Computed values

Calculations on LaMn4B4 [P2/c] with DFT-r2SCAN yield an average volume per atom of 11.7 A^3/atom.
With DFT-r2SCAN, we obtain for MnNi3 [Pmmn] an average volume per atom of 11.2 A^3/atom. In the lab, MnNi3 (Pm-3m) shows a volume of 11.60 Å³/atom (diffraction).
Calculations on NiBi2 [Pnma] with r²SCAN+rVV10 yield an average volume per atom of 23.4 A^3/atom.
With DFT-r2SCAN, we obtain for tetragonal VCrRu [No. 129] an average volume per atom of 13.2 A^3/atom.
With DFT-r2SCAN, we obtain for RbK2NaH4 [Cmcm] an average volume per atom of 22.6 A^3/atom.
Calculations on monoclinic LaZrFe$_2$Ge$_2$C [No. 8] with DFT-r2SCAN yield an average volume per atom of 16.8 A^3/atom.
With r²SCAN+rVV10, we obtain for triclinic TaMo$_4$S$_{10}$ [No. 1] an average volume per atom of 18.1 A^3/atom.
With DFT-r2SCAN, we obtain for trigonal CaPt$_2$O$_6$ [No. 162] an average volume per atom of 12.9 A^3/atom.
With DFT-r2SCAN, we obtain for hexagonal La$_2$Sc [No. 189] an average volume per atom of 33.0 A^3/atom.
Calculations on tetragonal SrMg$_2$In$_2$ [No. 139] with DFT-r2SCAN yield an average volume per atom of 28.1 A^3/atom.
With DFT-r2SCAN, we obtain for tetragonal Ba$_2$RhZn$_3$Ge$_4$ [No. 115] an average volume per atom of 21.3 A^3/atom.
Calculations on tetragonal CaPd$_9$In$_2$ [No. 123] with DFT-r2SCAN yield an average volume per atom of 16.4 A^3/atom.
With r²SCAN+rVV10, we obtain for hexagonal Ca$_6$AuSb$_2$ [No. 189] an average volume per atom of 30.0 A^3/atom.
With DFT-r2SCAN, we obtain for tetragonal Ti$_3$CuZn$_{12}$ [No. 123] an average volume per atom of 14.2 A^3/atom.
With DFT-r2SCAN, we obtain for triclinic NbO$_2$F [No. 2] an average volume per atom of 15.2 A^3/atom.
With DFT-r2SCAN, we obtain for Sc12Co6Rh [Im-3] an average volume per atom of 18.4 A^3/atom.
With DFT-r2SCAN, we obtain for orthorhombic LaY$_2$PuO$_8$ [No. 65] an average volume per atom of 15.4 A^3/atom.
With DFT-r2SCAN, we obtain for orthorhombic Ta$_3$RuPt$_2$ [No. 51] an average volume per atom of 16.0 A^3/atom.
With r²SCAN+rVV10, we obtain for Rb2HgNpBr6 [R-3] an average volume per atom of 37.5 A^3/atom.
With DFT-r2SCAN, we obtain for monoclinic Rh$_4$Si$_3$Sb [No. 6] an average volume per atom of 15.1 A^3/atom.
Calculations on monoclinic Na$_3$Pb$_2$NbSe$_6$ [No. 12] with r²SCAN+rVV10 yield an average volume per atom of 25.2 A^3/atom.
Calculations on tetragonal Ti$_6$CON [No. 102] with DFT-r2SCAN yield an average volume per atom of 12.5 A^3/atom.
With DFT-r2SCAN, we obtain for orthorhombic EuSeO$_3$ [No. 62] an average volume per atom of 14.9 A^3/atom.
Calculations on Na2AgRhO4 [P2/m] with DFT-r2SCAN yield an average volume per atom of 11.9 A^3/atom.
Calculations on tetragonal Hf$_2$Pd$_9$Sn [No. 123] with DFT-r2SCAN yield an average volume per atom of 15.8 A^3/atom.
Calculations on monoclinic LiSn(CO$_3$)(PO$_4$) [No. 11] with DFT-r2SCAN yield an average volume per atom of 12.6 A^3/atom.
With DFT-r2SCAN, we obtain for hexagonal Ti$_3$Ni$_3$Pd [No. 176] an average volume per atom of 13.5 A^3/atom.
Calculations on CsAgGa2Br8 [P-3] with r²SCAN+rVV10 yield an average volume per atom of 31.5 A^3/atom.
Calculations on orthorhombic Cu$_3$Ag$_2$Au$_3$ [No. 71] with DFT-r2SCAN yield an average volume per atom of 15.2 A^3/atom.
Calculations on LaYCuAg [F-43m] with DFT-r2SCAN yield an average volume per atom of 24.4 A^3/atom.
With DFT-r2SCAN, we obtain for V3PdN [Pm-3m] an average volume per atom of 12.3 A^3/atom.
With r²SCAN+rVV10, we obtain for C5H7Cl2N5 [Pnma] an average volume per atom of 10.5 A^3/atom. Experimentally, it has a volume of 10.73 Å³/atom (150 K, diffraction).